With DFT (r2SCAN), we obtain for LuNiAs (P-62m) a cell volume per atom of 16.5 Å³ per atom.

Calculations on RbKTeSe2 (Cm) with DFT (r2SCAN) yield a cell volume per atom of 33.9 Å³ per atom.

Calculations on Ba2Sn2Te3 (P-3m1) with vdW-DF3-opt2 yield a cell volume per atom of 42.8 Å³ per atom.

Calculations on Na2PdF6 (P321) with DFT (r2SCAN) yield a cell volume per atom of 14.0 Å³ per atom.

Calculations on NbBeH (Cmcm) with DFT (r2SCAN) yield a cell volume per atom of 9.3 Å³ per atom.

Calculations on TlAlO2 (R32) with hybrid DFT (HSE06) yield a cell volume per atom of 15.0 Å³ per atom. As measured, TlAlO2 (R-3m) has a volume of 14.90 Å³/atom (diffraction).

With DFT (r2SCAN), we obtain for Ba2PdBi4 (Amm2) a cell volume per atom of 34.1 Å³ per atom.

With DFT (r2SCAN), we obtain for KCu4P2 (R-3m) a cell volume per atom of 16.5 Å³ per atom.

With r2SCAN+rVV10, we obtain for tetragonal scheelite BiVO4 (I41/a) (non-spin-polarized) a cell volume per atom of 12.6 Å³ per atom. Measurements on BiVO4 (Pbcn) find a volume of 13.44 Å³/atom (diffraction).

With r2SCAN+rVV10, we obtain for K3BAs2 (C2/c) a cell volume per atom of 30.3 Å³ per atom.

Calculations on Li2Al2SiS6 (Cc) with DFT (r2SCAN) yield a cell volume per atom of 20.9 Å³ per atom.

With hybrid DFT (HSE06), we obtain for Ba2BiScO6 (Fm-3m) a cell volume per atom of 14.6 Å³ per atom.

Calculations on Na2Pd3O4 (Immm) with DFT (r2SCAN) yield a cell volume per atom of 12.2 Å³ per atom.

With r2SCAN+rVV10, we obtain for Li3Au2I5 (C2221) a cell volume per atom of 32.8 Å³ per atom.

Calculations on LiCu2P2 (I4/mmm) with DFT (r2SCAN) yield a cell volume per atom of 14.1 Å³ per atom. Experimentally, it has a volume of 14.43 Å³/atom (diffraction).

With DFT (r2SCAN), we obtain for Th2SnPo (Fd-3m) a cell volume per atom of 34.1 Å³ per atom.